Simulation summary

Q: What does PBE give for Ti2SiGe3 in #5?
A: The unit-cell edge length a is 5.009 Å, the b-axis length is 8.561 Å, the c lattice constant is 5.045 Å, the D_calc is 6.043 g cm⁻³, the mean nearest-neighbour distance is 2.617 Å and the conventional-cell β is 119.8 degrees.

Task: estimate the PBE0@PBE result for a (0001) film of diindium trioxide (film thickness ~10 Å).
Answer: calculated minimum direct energy gap 3.397 eV

Q: What does PBE+U give for N substituting for O in TiO2-II in Pbcn (1 in 16)?
A: The total spin magnetic moment of the cell is 1 μB and the max. atomic spin moment ms is 0.768 μB.

In experiments on ZnO (P63mc), the electron affinity is 4.3 eV (n-type).
Q: What does PBE+D4 give for the (110) surface of ZnO in F-43m (6.5 Å film)?
A: The CBM depth below vacuum is 4.65 eV.

Q: What does PET-OMAD-S (machine-learned potential) give for the (11-20) face of gold indium selenide AuInSe2 in #160 (slab thickness = 4.3 Å)?
A: The γ_surf is 0.09 J m⁻².

Task: estimate the MACE-MPA-0 (machine-learned potential) result for the point defect V_Ti^{0} in hafnium titanate in #11 (supercell size: 24 atoms, reference: pure elements).
Answer: E_f 12.66 eV

Q: What does PBE+rVV10L give for the (001) surface of beta-MoGe2 in I4/mmm (16.4 Å film) (remark: doubtful: it includes the strain energy of another functional's geometry)?
A: The γ_surf is 1.70 J m⁻².

Experiment gives Pt (Fm-3m) a bulk modulus of 278 GPa.
Task: estimate the r²SCAN result for fcc platinum.
Answer: K0 275 GPa